Calculated properties

S5SeSn6 (space group C2/m) was studied in r2SCAN meta-GGA, where its average volume per atom equals 25.0 Å3/atom. Experimentally, unstrained Mg2Si (Fm-3m) has a volume of 21.22 Å³/atom (diffraction). Within r2SCAN meta-GGA, Mg2Si (space group Fm-3m) (-1.5% biaxial strain in the (110) plane) is found to have an average volume per atom of 20.7 Å3/atom. Ag2S3SnTeZn (space group Cm) was studied in r2SCAN meta-GGA, where its average volume per atom equals 24.8 Å3/atom. Ba8SbP3 (space group Amm2) was studied in HSE06 hybrid DFT, where its average volume per atom equals 37.9 Å3/atom. PdSiY2 (space group Amm2) was studied in HISS, where its average volume per atom equals 22.6 Å3/atom. BaLaS2 (space group C2/m) was studied in HSE06 hybrid DFT, where its average volume per atom equals 28.3 Å3/atom. Ag2MgSe4Si (space group I-4) was studied in DFT (PBEsol), where its average volume per atom equals 24.5 Å3/atom. Within r2SCAN meta-GGA, CeNiO3 (space group R-3c) (remark: doubtful) is found to have an average volume per atom of 11.4 Å3/atom. TiCuZnSn (space group Pmmm) was studied in PET-OMAD-S (machine-learned potential), where its average volume per atom equals 15.5 Å3/atom. Within r²SCAN+rVV10, ScInZnSe3 (space group Cmcm) (+2% biaxial strain in the (010) plane) is found to have an average volume per atom of 24.7 Å3/atom. InSiSrZn2 (space group C2) was studied in DFT (PBEsol), where its average volume per atom equals 20.7 Å3/atom. Al2Ni3Si (space group P4/mmm) was studied in SevenNet-0 (machine-learned potential), where its average volume per atom equals 11.9 Å3/atom.